1. zincblende Si0.5Sn0.5: r2SCAN volume per atom 27.4 Å³/atom
2. hexagonal MgS (space group No. 186): PET-OMat-S (machine-learned potential) volume per atom 23.1 Å³/atom [expt.: MgS (Fm-3m): volume = 17.61 Å³/atom (diffraction)]